Computed values

When the (010) surface of Ge2STe (Cm) (6.0 Å film) is calculated with PBE, the calculated minimum direct band gap is 1.033 eV.
When a sheet of Mo4Se7S (R3m) (2 layers) is calculated with r²SCAN+D3(BJ) (remark: doubtful), the EA is 3.96 eV.
When N substituting for O (6-fold site) in Sr2HfRuO6 (I4/m) (16.7% N) is calculated with PBEsol, the unit cell dimension a is 5.625 Å, the unit cell dimension c is 8.056 Å, the ⟨dNN⟩ (dopant site, 2-fold coordination) is 1.981 Å and the change in average atomic volume is 0.569 %.
When ZrCl4 (P2/c, monoclinic) is calculated with PBE+D3(BJ) (remark: doubtful), the V/N is 27.2 Å³/atom. In experiments on it, the volume is 27.82 Å³/atom (diffraction).
We ran PBE on a (100)-oriented TiGaSb surface (Fdd2, orthorhombic) (5.3 Å film) and found that its avg. NN distance rNN is 2.635 Å, its vertical distance between the film's topmost and bottommost nuclei is 3.670 Å and its smallest interatomic separation is 2.611 Å.
When a (10-10)-oriented Sr2MgH6 surface (P-3m1, trigonal) (4.7 Å film) is calculated with PBE0@PBE, the EA is 0.82 eV.
When a W dopant on a vanadium site in TiVSi4 (P2_1/m, monoclinic) (1 in 4) is calculated with r2SCAN, the density of states within about 0.4 eV of the Fermi energy is 0.449 states/eV per atom.
When a (11-20)-oriented O3-type NaCrS2 surface (R-3m, rhombohedral) (5.3 Å film) is calculated with r2SCAN, the calculated energy gap is 0.17 eV.
When a (110) film of IrCuAl2 (about 8 Å thick, with Ti for the outermost Al) is calculated with PBE, the net magnetic moment μ is 0.00 μB per atom.
When a (11-20)-oriented MgZnSe2 surface (P3m1, trigonal) (6.2 Å film) is calculated with PBE+D3(BJ) (remark: doubtful: it includes the strain energy of another functional's geometry), the specific surface energy is 0.59 J/m^2.
When Tl2SeS (Ima2) is calculated with rev-vdW-DF2, the mixing energy relative to TlSe and TlS in the I4/mcm structure is 4.795 meV atom⁻¹.
We ran rSCAN on a (100)-oriented SnSiO4 surface (P2_1, monoclinic) (9.3 Å film) and found that its EA is 5.60 eV.
We ran LAK on Ta4AsP3 (Cm, monoclinic) (remark: doubtful: it includes the strain energy of another functional's geometry) and found that its ΔEf is -0.83 eV/atom.
When a neutral Y self-interstitial in YLuCl6 (P-6, hexagonal) (24-atom cell) is calculated with r2SCAN (remark: doubtful: the moment doesn't fit the electron count, so bands are partly filled on this k-mesh), the total spin magnetic moment of the cell is 1.137 Bohr magnetons and the maximum spin magnetic moment on a single atom is 0.605 Bohr magnetons.
We ran PW91 on a (001)-oriented Nb3N5 surface (Cmcm, orthorhombic) (10.3 Å film) and found that its EA is 3.76 eV.
When TaMoS2Te2 (P-6m2, hexagonal) is calculated with rev-vdW-DF2, the unit cell dimension a is 3.325 Å and the unit cell dimension c is 13.58 Å.